Simulation summary

With MS2, we obtain for neutral interstitial nickel (Ni_i) in CdNiF6 (R-3, #148) (periodic cell with 32 atoms) a net spin magnetisation per cell of 4 μ_B and a maximum local spin moment of 1.681 μ_B.

With DFT-PBEsol, we obtain for the (100) Ni2MgCa2 surface (Immm, #71) (6.2 Å thick film) (remark: doubtful) a D(E) averaged from about 0.2 eV below to about 0.2 eV above E_F of 0.569 states/eV per atom.

With DFT-r2SCAN, we obtain for a neutral vacant vanadium site (Va_V) (site 3 of 5) in IrMoV14 (P4/mmm, #123) (periodic cell with 32 atoms) an average outward movement of the atoms coordinating the defect site of -0.069 Å and a maximum change in position of a host atom of 0.073 Å.

Calculations on Co3NiSiGe (Pmn21) with DFT-PBEsol yield a bulk elastic modulus of 224 GPa.

Calculations on AgCu3 (R-3m) with DFT-PBEsol yield a lowest q = 0 optical phonon frequency ν_opt (minus sign if imaginary) of 37.92 cm-1.

With PBEsol+U, we obtain for ZnAcPO (P4/nmm, #129) a hole eff. mass (directional harmonic avg.) of 0.395 m0.

Calculations on P substituting for Se (site 2 of 3) in Pb3SnSSe3 (Pmm2) (1 in 12) with DFT-HSE06 yield a theoretical E_gap (HOMO-LUMO) of 0.000 eV.

With rev-vdW-DF2, we obtain for ZrMgSb (I4/mmm, #139) (remark: doubtful: it includes the strain energy of another functional's geometry) a formation energy of -0.52 eV atom⁻¹.

Calculations on Al7Ti (P2/m, #10) with HISS yield a D(E) averaged from about 0.4 eV below to about 0.4 eV above E_F of 0.356 states/eV per atom.

Calculations on tantalum-site niobium (NbTa) in Al4Ir5Ta (P4/mmm, #123) (substitution level 1/4) with MS-B86bl (remark: doubtful: it includes the strain energy of another functional's geometry) yield a substitution energy of 0.00 eV.

Calculations on orthorhombic germanium selenide with r2SCAN+rVV10 yield a theoretical widest DOS gap near the Fermi level E_F of 1.019 eV and a theoretical E_gap (HOMO-LUMO) of 1.019 eV. Experiment gives it a band gap of 1.0 eV (single crystal, optical absorption).

With r2SCAN+D3(BJ), we obtain for Ta3Re3S11Cl (P1) (close pair) (remark: doubtful: the reference from which the result counts may be unsound) a pair interaction energy (negative = attractive) of 0.674 eV.

With DFT-r2SCAN, we obtain for the (001) indium diiodide surface (Pnna, #52) (16.6 Å thick film) a surface energy σ of 0.05 J/m².

Calculations on Co4Pd3Pt (Cm) with DFT-r2SCAN yield a total magnetic moment per atom of 1.19 μB/atom.

With DFT-r2SCAN, we obtain for Mg3Hg2SSe4 (Cm, #8) (remark: doubtful) a theoretical band-gap energy of 0.53 eV.

With DFT-r2SCAN, we obtain for tungsten-site tantalum (TaW) (site 1 of 2) in MoW4N5 (P-6m2, #187) (substitution level 1/16) a substitution energy of -2.51 eV.

Calculations on tantalum-site germanium (GeTa) in monoclinic TaBiBa2O6 (substitution level 1/4) with r2SCAN+rVV10 yield a maximum local spin moment of 0.049 μ_B.

Calculations on aluminum-site arsenic (AsAl) (next to 9 Al and 3 Mo) in Al5Mo (R-3c, #167) (substitution level 1/40) with PET-OMat-S (machine-learned potential) yield a substitution energy of 0.93 eV.

With DFT-PBEsol, we obtain for the (110) Al2Ag2Sr surface (P4/nmm, #129) (6.6 Å thick film) a surface energy σ of 0.98 J/m².

Calculations on the (110) In4PdLa surface (Cmcm, #63) (13.2 Å thick film) with DFT-PBEsol yield an E_vac − E_F of 3.64 eV.

Calculations on the (100) PdRb2Se2 surface (Immm, #71) (3.8 Å thick film) with DFT-PBEsol yield a surface energy σ of 0.55 J/m².

With DFT-r2SCAN, we obtain for cobalt-site magnesium (MgCo) in C15 Co2Nb (substitution level 1/16) a D(E) averaged from about 0.4 eV below to about 0.4 eV above E_F of 1.372 states/eV per atom.

With WC, we obtain for NiSi (Pmmn) (remark: doubtful: it includes the strain energy of another functional's geometry) a formation energy of -0.51 eV atom⁻¹. Experimentally, NiSi (Pnma) has a formation enthalpy of -85.3 kJ/mol (298 K).

With DFT-r2SCAN, we obtain for Pb substituting for In (next to 8 In and 4 Y) in YScIn6 (P4/mmm) (1 in 24) a substitution energy of 0.26 eV.